Simulation summary

Task: estimate the PBE+D3(BJ) result for I replacing Se (site 4 of 5) in W₃MoS₃Se₅ (P3m1, trigonal) (1 in 15).
Answer: calculated HOMO-LUMO energy gap ΔEHL 0.000 eV

Q: What does PBEsol0 give for the lithium iron cobalt oxide Li₂FeCoO₄ (R3̄m, rhombohedral)?
A: The calculated HOMO-LUMO energy gap ΔEHL is 4.304 eV and the maximum site-projected spin moment is 0.915 μB.

Task: estimate the LDA result for a neutral vacancy on the In sublattice (next to 1 As and 3 Sb) in In₂Ga₂As₃Sb (P3m1, trigonal) (32-atom cell).
Answer: calculated HOMO-LUMO energy gap ΔEHL 0.000 eV

Q: What does GGA-PBEsol give for a neutral Ga-on-P antisite defect (site 3 of 4) in indium gallium aluminum phosphide InGa₃Al₂P₆ (R3, rhombohedral) (24-atom cell)?
A: The calculated HOMO-LUMO energy gap ΔEHL is 0.000 eV.

Q: What does LDA give for a neutral vacancy on the N sublattice (next to 6 In) in ordered Sc₀.₂₅In₀.₇₅N (Pm3̄m, cubic) (32-atom cell)?
A: The calculated HOMO-LUMO energy gap ΔEHL is 0.000 eV.

Task: estimate the GGA-PBE result for a neutral Pd vacancy (site 1 of 3) in vysotskite (PdS) (P42/m) (32-atom cell).
Answer: calculated HOMO-LUMO energy gap ΔEHL 0.000 eV

Q: What does r²SCAN give for a neutral vacancy on the O sublattice (site 6 of 6) in monoclinic tungstia (P2₁/c, monoclinic) (32-atom cell)?
A: The calculated HOMO-LUMO energy gap ΔEHL is 0.000 eV.

Task: estimate the HSE03 result for substitutional B (site 1 of 2) in graphite (carbon) (P6₃/mmc, hexagonal) (under +3% of biaxial strain in the (0001) plane, 1 in 48).
Answer: calculated HOMO-LUMO energy gap ΔEHL 0.000 eV

Q: What does GGA-PBEsol give for a neutral O vacancy (next to 2 Ni and 1 Sb) in NiSb2O4 (P42/mbc) (28-atom cell) (remark: not the ground state; doubtful: the moment doesn't fit the electron count, so bands are partly filled on this k-mesh)?
A: The calculated HOMO-LUMO energy gap ΔEHL is 0.000 eV.

Q: What does GGA-PBEsol give for chalcopyrite zinc germanium diarsenide?
A: The calculated HOMO-LUMO energy gap ΔEHL is 0.149 eV.

Task: estimate the HSE03 result for zinc-blende indium monoarsenide (F4̄3m, cubic) (remark: doubtful: the result may owe much to the strain of another method's geometry).
Answer: calculated HOMO-LUMO energy gap ΔEHL 0.079 eV

Q: What does GGA-PBEsol give for As replacing S (next to 2 Cd and 2 Hg) in ordered Cd₀.₂Hg₀.₈S (Imm2, orthorhombic) (10% As)?
A: The calculated HOMO-LUMO energy gap ΔEHL is 0.000 eV.

Task: estimate the PBE+D3(BJ) result for Hg2ZnTe3 (Imm2).
Answer: calculated HOMO-LUMO energy gap ΔEHL 0.000 eV

Task: estimate the GGA-PBEsol result for Al3BAs4 (P3m1).
Answer: calculated HOMO-LUMO energy gap ΔEHL 0.185 eV

Task: estimate the GGA-PBEsol result for Sn substituting for In in InGa3As4 (Amm2) (1 in 4).
Answer: calculated HOMO-LUMO energy gap ΔEHL 0.000 eV

Q: What does HSE give for ilmenite cobalt titanium trioxide?
A: The calculated HOMO-LUMO energy gap ΔEHL is 3.286 eV and the maximum site-projected spin moment is 2.600 μB.
Measurements on it find an ordered moment of 3.08 μB (for Co, at 1.5 K, by neutron diffraction, on a powder).

Q: What does GGA-PBE give for a neutral vacancy on the Hf sublattice (site 1 of 3) in ordered Hf₀.₇₅Zr₀.₂₅O₂ (P1, triclinic) (24-atom cell)?
A: The calculated HOMO-LUMO energy gap ΔEHL is 0.000 eV.

Q: What does r²SCAN give for a neutral vacancy on the Fe sublattice in marcasite-type iron diphosphide (Pnnm, orthorhombic) (24-atom cell)?
A: The calculated HOMO-LUMO energy gap ΔEHL is 0.170 eV.

Q: What does AM05 give for Ti replacing Zr (3-fold site) in zirconium tungsten nitride ZrWN₂ (P3, trigonal) (1 in 9)?
A: The calculated HOMO-LUMO energy gap ΔEHL is 0.000 eV.

Task: estimate the PBEsol+D3(BJ) result for Ge replacing Ga (site 1 of 2) in indium gallium arsenide InGa₂As₃ (P2₁, monoclinic) (1 in 8).
Answer: calculated HOMO-LUMO energy gap ΔEHL 0.000 eV

Q: What does LDA give for a neutral H interstitial defect in rock-salt scandium(III) nitride (32-atom cell)?
A: The calculated HOMO-LUMO energy gap ΔEHL is 0.000 eV.

Q: What does r²SCAN give for germanium (Ge) (P3̄m1, trigonal) (under -2% of biaxial strain in the (0001) plane)?
A: The calculated HOMO-LUMO energy gap ΔEHL is 0.000 eV.

Q: What does GGA-PBEsol give for C replacing N (next to 3 Sc and 3 Y) in yttrium scandium nitride Y₂Sc₃N₅ (C2/m, monoclinic) (1 in 15)?
A: The calculated HOMO-LUMO energy gap ΔEHL is 0.000 eV.

Q: What does PW91 give for Pb replacing Al in ordered In₀.₅Al₀.₅Sb (P4̄m2, tetragonal) (under +1% of biaxial strain in the (001) plane, 25% Pb)?
A: The calculated HOMO-LUMO energy gap ΔEHL is 0.000 eV.

Q: What does GFN1-xTB (tight binding) give for Ga substituting for Si (site 1 of 4) in GeSi4 (R-3m) (12.5% Ga)?
A: The calculated HOMO-LUMO energy gap ΔEHL is 0.000 eV.

Q: What does GFN1-xTB (tight binding) give for Al substituting for Ge (site 5 of 5) in Ge5Si7 (P3m1) (20% Al)?
A: The calculated HOMO-LUMO energy gap ΔEHL is 0.000 eV.

Q: What does HSE06@PBE give for C substituting for N in AlBN2 (P-4m2) (1 in 16)?
A: The calculated HOMO-LUMO energy gap ΔEHL is 1.815 eV, the total spin magnetic moment of the cell is 1 μB and the maximum site-projected spin moment is 0.208 μB.

Task: estimate the PBEsol0 result for Ga substituting for Si (site 5 of 9) in GeSi9 (R3m) (1 in 36).
Answer: calculated HOMO-LUMO energy gap ΔEHL 0.000 eV

Task: estimate the HSE03 result for a neutral Ge-on-Sn antisite defect in ordered Ge₀.₈₇₅Sn₀.₁₂₅ (P3m1, trigonal) (under +3% of biaxial strain in the (0001) plane, 32-atom cell).
Answer: calculated HOMO-LUMO energy gap ΔEHL 0.000 eV

Q: What does revPBE give for a neutral vacancy on the P sublattice (next to 1 Al and 3 Ga) in indium gallium aluminum phosphide InGaAlP₃ (P3m1, trigonal) (24-atom cell) (remark: doubtful: the moment doesn't fit the electron count, so bands are partly filled on this k-mesh)?
A: The calculated HOMO-LUMO energy gap ΔEHL is 0.000 eV.

Task: estimate the LDA result for Pb substituting for Ga (site 1 of 2) in Ga2AlAs3 (P3m1) (1 in 8).
Answer: calculated HOMO-LUMO energy gap ΔEHL 0.000 eV

Q: What does HSE06@PBE give for a neutral Mg self-interstitial in magnesium cadmium zinc oxide Mg₂CdZn₃O₆ (P3m1, trigonal) (36-atom cell)?
A: The calculated HOMO-LUMO energy gap ΔEHL is 0.945 eV.